[PBE] Tl2BiP2S7 in #15: volume per atom = 28.3 Å^3/atom; vs expt.: volume = 25.30 Å³/atom (175 K, diffraction)
[PBE] LiMgPO4 in Pnma: volume per atom = 10.4 Å^3/atom; vs expt.: volume = 10.05 Å³/atom (diffraction)
[RPBE] xenotime YPO4 in I41/amd: volume per atom = 12.7 Å^3/atom; vs expt.: volume = 11.90 Å³/atom (diffraction)
[RPBE] TbB4 in P4/mbm: volume per atom = 10.4 Å^3/atom; vs expt.: volume = 10.22 Å³/atom (diffraction)
[PBEsol, at 300 K with vibrations, on the crystal relaxed again in that] Mn3Al2Si3O12 in Ia-3d: volume per atom = 9.9 Å^3/atom; vs expt.: volume = 9.77 Å³/atom (103 K, diffraction)
[B3LYP] half-Heusler HfPdSn: volume per atom = 21.8 Å^3/atom; vs expt.: volume = 20.83 Å³/atom (diffraction)
[HSEsol] rhombohedral BiI3: volume per atom = 43.8 Å^3/atom; vs expt.: volume = 42.23 Å³/atom (diffraction)
[vdW-DF-cx] Cu3Au-type ScPt3: volume per atom = 15.5 Å^3/atom; vs expt.: volume = 15.45 Å³/atom (diffraction)
[r2SCAN, at 300 K with vibrations] hcp Sc in #194: volume per atom = 25.2 Å^3/atom; vs expt.: volume = 24.97 Å³/atom (diffraction)
[r2SCAN] chalcopyrite CuGaSe2: volume per atom = 21.8 Å^3/atom; vs expt.: volume = 21.76 Å³/atom (293 K, diffraction)
[B3LYP] chalcopyrite-type ZnSnSb2: volume per atom = 33.3 Å^3/atom
[rev-vdW-DF2] SbTeI in C2/m: volume per atom = 35.5 Å^3/atom; vs expt.: volume = 34.63 Å³/atom (diffraction)